{"formula": "ordered ZnS0.4Se0.4Te0.2", "sg": "I-4m2, No. 119", "xc": "DFT (PBEsol)", "formation energy from the elements [eV/atom]": -0.64}
{"formula": "ordered Ba1.5Sr0.5ZrNbO6", "sg": "I4mm, No. 107", "xc": "r2SCAN meta-GGA", "remark": "doubtful: it includes the strain energy of another functional's geometry", "formation energy from the elements [eV/atom]": -3.33}
{"formula": "SnCdSi2O6", "sg": "C2/c, No. 15", "xc": "SevenNet-0 (machine-learned potential)", "formation energy from the elements [eV/atom]": -2.15}
{"formula": "Ge4SiC3", "sg": "P3m1, No. 156", "xc": "PET-OMAD-S (machine-learned potential)", "formation energy from the elements [eV/atom]": 0.37}
{"formula": "ordered In0.5Ga0.5Sb", "sg": "P3m1, No. 156", "xc": "MS2", "remark": "doubtful: it includes the strain energy of another functional's geometry", "formation energy from the elements [eV/atom]": -0.07}
{"formula": "Hg2Ga", "sg": "P-62m, No. 189", "xc": "DFT (PBE)", "remark": "doubtful: it includes the strain energy of another functional's geometry", "formation energy from the elements [eV/atom]": 0.08}
{"formula": "Ag3In3Sn2", "sg": "Pmm2, No. 25", "xc": "PET-OMAD-S (machine-learned potential)", "formation energy from the elements [eV/atom]": 0.06}
{"formula": "NbC", "sg": "P63mc, No. 186", "xc": "DFT (PBEsol)", "formation energy from the elements [eV/atom]": 0.02, "observed": "NbC (Fm-3m): formation enthalpy -141 kJ/mol"}